Calculated properties

According to DFT-r2SCAN, ThCr2Si2-type BaCo2As2 (I4/mmm) has a ΔEf of -0.6 eV/atom.

At the HSE06+D3 level, (C5H6N5)2Cl2·H2O (No. 13) shows a ΔEf of -0.3 eV/atom.

At the r2SCAN+rVV10 level, Cs2Ag2ZrSe4 (P42/mcm) shows a ΔEf of -1.2 eV/atom.

According to DFT-HSE06, Sr3CaTi4O12 (Pm) has a ΔEf of -3.3 eV/atom.

At the r2SCAN+U level, CaMn4O8 (No. 2) shows a ΔEf of -2.2 eV/atom.

According to rev-vdW-DF2, Sc2InN (No. 194) has a ΔEf of -1.3 eV/atom.

According to DFT-r2SCAN, Zr6FeSn2 (No. 189) has a ΔEf of -0.4 eV/atom.

At the DFT-r2SCAN level, La2Pd6Sb (Fm-3m) shows a ΔEf of -0.8 eV/atom.

In experiments on BaTiO3 (P4mm), the formation enthalpy is -1660 kJ/mol (298 K, Barin's thermochemical tables). According to DFT-HSE06, tetragonal perovskite BTO has a ΔEf of -3.2 eV/atom.

According to rev-vdW-DF2, SrBiO2Cl (No. 63) has a ΔEf of -2.2 eV/atom.

At the DFT-r2SCAN level, Tb5Ru2Te2 (Cmce) shows a ΔEf of -0.9 eV/atom.

At the HSEsol level, Zn2Si2AsP3 (No. 5) shows a ΔEf of -0.4 eV/atom.